| compound | symmetry | system | theory | volume [Å³/atom] | measured |
|---|---|---|---|---|---|
| cubic LaY3 | Pm-3m | - | DFT (LDA) | 30 | - |
| hexagonal W2GaC | P6_3/mmc | pressure: 1.5 GPa | DFT-HSE06 | 13 | - |
| trigonal HfSnS4 | P3m1 | -0.75% biaxial strain parallel to (0001) | vdW-DF-C09 | 22 | - |
| monoclinic Sc6BiAs2Se3 | C2/m | - | DFT-PBEsol | 21 | - |
| cubic Ni3SnN | Pm-3m | - | HSEsol | 11 | - |
| L10 VPt | - | - | MACE-MPA-0 (machine-learned potential) | 14 | volume 14.08 Å³/atom (diffraction) |
| monoclinic SrVP2O8 | C2/m | - | DFT-r2SCAN | 13 | - |
| AlB2-type scandium diboride | - | - | DFT-HSE06 | 10 | volume 10.08 Å³/atom (diffraction) |
| cubic AuSnBi | F-43m | - | MACE-MPA-0 (machine-learned potential) | 28 | - |
| monoclinic Sc3AsS2Se4 | Cm | under uniaxial strain of +0.75% in the [010] direction | DFT (LDA) | 21 | - |
| monoclinic CsRb5Au2Br4 | C2/m | -0.5% biaxial strain parallel to (001) | r²SCAN+D4 | 42 | - |
| tetragonal ScZrGa | P4/nmm | - | DFT-HSE06 | 21 | - |
| Ba3Cd2Sb4 | C2/m | - | DFT-PBEsol | 34 | volume 34.31 Å³/atom (120 K, diffraction) |
| rhombohedral Al4BAs5 | R3m | - | DFT-HSE06 | 21 | - |
| Ca2Sn2GeP | P4mm | - | optB88-vdW | 28 | - |
| cubic VCu3 | Fm-3m | - | DFT-HSE06 | 12 | - |